Simulation summary

PET-OMat-S (machine-learned potential) predicts that TaZr5C4Si2 [No. 164] has a bulk elastic modulus of 171 GPa.
PET-OMat-S (machine-learned potential) gives Ca3AsSb [No. 221] (-2.4% uniaxial strain along [110]) an E_strained − E_unstrained of 2.634 meV atom⁻¹ and a stress along the uniaxial loading direction (positive for tension) of -1.085 GPa.
LDA predicts that Ca2Ge [No. 194] (at 4 GPa) has a calculated band gap Eg of 0.00 eV.
PBE+D3(BJ) gives HfCl4 [No. 13] (-3% uniaxial strain along [001], other dimensions held) an E_strained − E_unstrained of 3.798 meV atom⁻¹ and a stress along the uniaxial loading direction (positive for tension) of -1.337 GPa.
PBE predicts that Hf2TiSiO8 [No. 119] has a calculated lowest direct bandgap of 3.669 eV.
BKS (force field) predicts that SiO2 [P6222] (-1.5% biaxial strain in the (0001) plane) has an E_strained − E_unstrained of 3.068 meV atom⁻¹ and an average in-plane stress (tensile positive) of -2.370 GPa.
LDA gives Ba3W2O9 [No. 167] a length of lattice vector a of 10.02 Å, a cell parameter along the c axis of 13.69 Å, a mass density of 7.723 g/cm^3, a mean nearest-neighbor separation of 2.079 Å, a distance from oxygen to the closest atom in its first coordination shell of 1.817 Å and a largest O–ligand distance in the first coordination shell of 2.067 Å. Experiment gives it a = 10.13, c = 13.96 Å (diffraction).
SCAN predicts that Cr2HfCN2 [No. 139] (remark: not the ground state; doubtful: it includes the strain energy of another functional's geometry) has a formation energy per atom of -0.91 eV per atom.
PET-MAD-S 1.6 (machine-learned potential) predicts that Nb2CN [No. 44] (+1.5% biaxial strain in the (010) plane) has a V/N of 11.5 Å³/atom.
PET-OMat-S (machine-learned potential) predicts that Co2Cu2AlGaAs2 [Pm] (-1.2% biaxial strain in the (100) plane) has a V/N of 13.9 Å³/atom.
WC gives ZrTi3Si3Ge [Pm] a density of electronic states g(E) within roughly 0.2 eV on either side of the Fermi level of 0.308 states/eV per atom.
PBE gives Pt3Cd3Ga2 [No. 6] a formation energy per atom of -0.28 eV per atom.